Computed values

AlCo5Si2 (Pbam) by DFT (PBE) => net spin moment 0.23 μB/atom
calcium chromate (I41/amd), biaxially strained by +1.5% in the (001) plane, cell otherwise fixed by DFT (PBE) => average distance from each atom to its closest neighbor 1.796 angstrom, minimum first-shell distance around Cr 1.660 angstrom, maximum distance from Cr to its first-shell neighbors 1.660 angstrom
HfO9Pb3Ti2 (Cmmm), P = 8 GPa by DFT-LDA => volume 11.9 Å3/atom
CHf2Si (Pmmn), P = 12 GPa by DFT (r2SCAN) => density of states N(E) averaged over approximately EF ± 0.2 eV 0.201 states/eV per atom
CuAu-I AlAs2Ga by DFT (PBE) => volume 23.7 Å3/atom
NbWGeSi3 (Cm) by DFT (PBE) => volume 14.7 Å3/atom
AlIn3O6 (R3) by DFT (PBE) (remark: doubtful) => hole effective mass (harmonic mean over directions) 2.662 m_e
NbPb2Si2Ti3 (Pmmm), P = 16 GPa by DFT (PBE) => density of states N(E) averaged over approximately EF ± 0.2 eV 0.652 states/eV per atom
Al2AsGaSb2 (P3m1) by DFT (PBE) => frequency of the lowest Γ-point optical mode (negative values denote imaginary frequencies) 44.25 cm-1
S2TlY (R-3m) by GW (G0W0 from PBEsol) => calculated bandgap energy 2.22 eV
B2 CoGa, -3.6% strain applied along the [110] axis by RPBE => density of states N(E) averaged over approximately EF ± 0.2 eV 0.573 states/eV per atom, average vF 3.086 10⁵ m/s, E_strain 6.406 meV per atom, uniaxial stress (tension positive) -4.854 GPa
GaIn3Se4 (I-42m), biaxially strained by +1% in the (001) plane, cell otherwise fixed by CHGNet 0.3.0 (machine-learned potential) => frequency of the lowest Γ-point optical mode (negative values denote imaginary frequencies) -64.68 cm-1
Hf2O10Zr3 (I4/mmm), under biaxial strain of -1% in the (001) plane by PET-OMAD-S (machine-learned potential) => volume 10.5 Å3/atom
hexagonal nickel monosulfide, under biaxial strain of +2% in the (0001) plane by MACE-MPA-0 (machine-learned potential) => volume 13.8 Å3/atom; vs lab value: unstrained NiS (P63/mmc): volume 13.60 Å³/atom (diffraction)
InGaAl2Sb4 (P3m1), -3% biaxial strain in the (0001) plane by hybrid DFT (HSE06) => calculated smallest direct gap 0.732 eV
HfMoSi6V (P2) by MS2 => density of states N(E) averaged over approximately EF ± 0.2 eV 0.333 states/eV per atom
Al8Co3Pt5 (Pmmm) by DFT (PBEsol) => formation energy -0.81 eV atom⁻¹
MnNaO2Tl (P21/c) by PBE+U => lattice parameter a 8.547 angstrom, unit-cell parameter b 6.151 angstrom, unit-cell edge length c 6.358 angstrom, conventional unit cell angle β 102.5 deg
GaN3ScY (P3m1) by DFT (PBE) => volume 12.0 Å3/atom
AlGaLa2O6 (P4/mmm) by DFT (PBE) => volume 11.5 Å3/atom
PtSe4Sn, sheet, strained +2% along both in-plane axes by PET-MAD-S 1.6 (machine-learned potential) => E_strain 8.808 meV per atom, average in-plane stress (tensile positive) 1.637 N/m
BiSbSnTe4, sheet, strained +1.5% along both in-plane axes by DFT (PBEsol) => frequency of the lowest Γ-point optical mode (negative values denote imaginary frequencies) 28.68 cm-1
Hf2ZrTiO8 (P2/m) by WC => hole effective mass (harmonic mean over directions) 1.903 m_e
Fe2MnNi3 (C2/m) by DFT (PBE) => density of states N(E) averaged over approximately EF ± 0.4 eV 1.021 states/eV per atom, DOS spin polarization near EF 5.73 %, largest local spin magnetic moment μ_spin 2.737 μB